According to GW (G₀W₀@PBE), ordered AlP0.5As0.5 (#156) has a calculated band gap of 2.42 eV.
At the rev-vdW-DF2 level, AlB3N4 (Pm) (+1% uniaxial strain along [100]) shows a calculated band gap of 2.81 eV.
According to SCAN, ZrSi5C6 (#156) has a calculated band gap of 1.17 eV.
According to GGA-PBEsol, antiperovskite Sc3AlC has a calculated band gap of 0.00 eV.
According to PBE+D3(BJ), Nb2O3Se (P3m1) has a calculated band gap of 0.00 eV.
According to GGA-PBEsol, TaSi2C3 (#156) (+1.5% uniaxial strain along [0001]) has a calculated band gap of 0.00 eV.
According to DFT-LDA, MnRh3B2C2 (#187) (+1.2% uniaxial strain along [0001]) has a calculated band gap of 0.00 eV.
At the GGA-PBEsol level, PrNi2B2C (#139) shows a calculated band gap of 0.00 eV. In the lab, it shows a band gap of 0 eV (metallic, no gap).
At the HSE level, MnSe (manganese selenide) (#119) (-1% biaxial strain in the (110) plane) shows a calculated band gap of 2.68 eV. Measurements on unstrained MnSe (NaCl type, Fm-3m) find a band gap of 2.5 eV.
According to PBE0, cubic antiperovskite Ba3NSb (Pm-3m) has a calculated band gap of 1.28 eV.
According to AM05, MgSiPAs (R3m) (+3% biaxial strain in the (0001) plane) has a calculated band gap of 0.00 eV.
At the GGA-PBE level, ordered MgSn0.5Ge0.5O3 (#146) shows a calculated band gap of 2.96 eV.
According to GGA-PBEsol, BiRuFe2O6 (bismuth ruthenium iron oxide) (#146) (at 2.5 GPa) (remark: not the ground state) has a calculated band gap of 0.00 eV.
At the HSE03 level, TiSe2O6 (#14) (-1.5% biaxial strain in the (100) plane) shows a calculated band gap of 3.71 eV.
At the PBEsol+SOC level, RbI (Pm-3m) (on the lattice of CsI) shows a calculated band gap of 2.90 eV. As measured, unstrained RbI (rocksalt, Fm-3m) has a band gap of 6.1 eV.
At the GGA-PBE level, ordered RuGe0.5Si0.5 (#123) (+2% biaxial strain in the (110) plane, other dimensions held) shows a calculated band gap of 0.00 eV. Experiment gives unstrained RuGe0.5Si0.5 (alloy, P213) a band gap of 0.2 eV (electrical transport).
According to HSE06@PBE, Y2O3 (yttrium oxide) (#12) (on the lattice of La2O3) has a calculated band gap of 5.14 eV. In the lab, unstrained Y2O3 (Ia-3) shows a band gap of 5.6 eV (approximate value).
At the DFT-LDA level, KO3Br (#160) shows a calculated band gap of 2.72 eV.
According to DFT-LDA, La2YSc3O9 (lanthanum yttrium scandium oxide) (#123) has a calculated band gap of 2.48 eV.
At the HSEsol level, 1T'-MoTe2 shows a calculated band gap of 0.00 eV. Experiment gives MoTe2 (P21/m) a band gap of 0.01 eV (film, 1 layer, Arrhenius fit of resistance near charge neutrality).
At the GW (G₀W₀@PBE) level, InF3 (indium fluoride) (#221) (-3.6% biaxial strain in the (001) plane, other dimensions held) shows a calculated band gap of 8.07 eV. In the lab, unstrained InF3 (R-3c) shows a band gap of 8.2 eV.
At the PBEsol+U level, B4 MgO (on the lattice of ZnO) shows a calculated band gap of 3.91 eV. In the lab, unstrained MgO (Fm-3m) shows a band gap of 7.7 eV (direct, optical).
According to GGA-PBE, Sr6SnPbO2 (Fm-3m) (on the lattice of Ca6SnPbO2) has a calculated band gap of 0.00 eV.
According to HSE06@PBE, Ga2AlN3 (gallium aluminum nitride) (#186) has a calculated band gap of 3.83 eV. Experimentally, Ga2AlN3 (alloy, P63mc) has a band gap of 4.09 eV (film, photoluminescence peak).